DFT results

Q: What does DFT (LDA) give for Au2Zn (C2/m)?
A: The theoretical bandgap is 0.00 eV.

Task: estimate the DFT-HSE06 result for 3R-copper indium oxide (sheared by +2.4% between the [11-20] and [1-100] axes).
Answer: theoretical bandgap 1.69 eV

Task: estimate the vdW-DF2 result for RbLiBr2 (Immm) (uniaxially strained by +0.75% along [100]).
Answer: theoretical bandgap 3.86 eV

Q: What does DFT-HSE06 give for SrZn2SnGe (I4mm)?
A: The theoretical bandgap is 0.00 eV.

Q: What does TASK give for SiO2 (C2221) (+1.2% shear strain between [100] and [010])?
A: The theoretical bandgap is 8.76 eV.
Experimentally, SiO2 (P3221) has an optical gap of 8.5 eV (the onset of absorption, not the exciton's peak, at 80 K, by optical absorption, on a single crystal).

Q: What does CAM-B3LYP give for ScTlGeBr6 (P312)?
A: The theoretical bandgap is 6.39 eV.

Task: estimate the DFT-r2SCAN result for Sc2RuIr (Fm-3m) (at the lattice parameters of Sc2RuCo).
Answer: theoretical bandgap 0.00 eV

Task: estimate the DFT-HSE06 result for Ru5Cu (P-62m) (on the lattice of Ru5Pt).
Answer: theoretical bandgap 0.00 eV

Task: estimate the DFT (LDA) result for Sr2BeP2 (Cmc21).
Answer: theoretical bandgap 0.00 eV

Task: estimate the DFT-HSE06 result for Na3AuSe2 (R-3c).
Answer: theoretical bandgap 2.89 eV

Task: estimate the DFT-HSE06 result for WPd2 (Immm) (+2% biaxial strain in the (001) plane).
Answer: theoretical bandgap 0.00 eV

Q: What does DFT-PBEsol give for Ba2CoIr3As4 (C222) (remark: doubtful: it relaxed to a cell whose proportions differ from the given one's by over 8%)?
A: The theoretical bandgap is 0.00 eV.

Q: What does DFT-HSE06 give for TaVSn2 (I4mm)?
A: The theoretical bandgap is 0.00 eV.

Q: What does HSE06+D3(BJ) give for In4SSeTe4 (Pm)?
A: The theoretical bandgap is 0.25 eV.

Q: What does DFT-HSE06 give for YBiO2Se (Cmcm)?
A: The theoretical bandgap is 2.27 eV.

Q: What does r2SCANh give for CaZn5Te6 (P3m1)?
A: The theoretical bandgap is 2.16 eV.